{"formula": "K2Se", "sg": "Pnma", "xc": "r2SCAN", "atomic volume [Å³/atom]": 34.1, "lab value": "K2Se (Fm-3m): volume 37.69 Å³/atom (diffraction)"}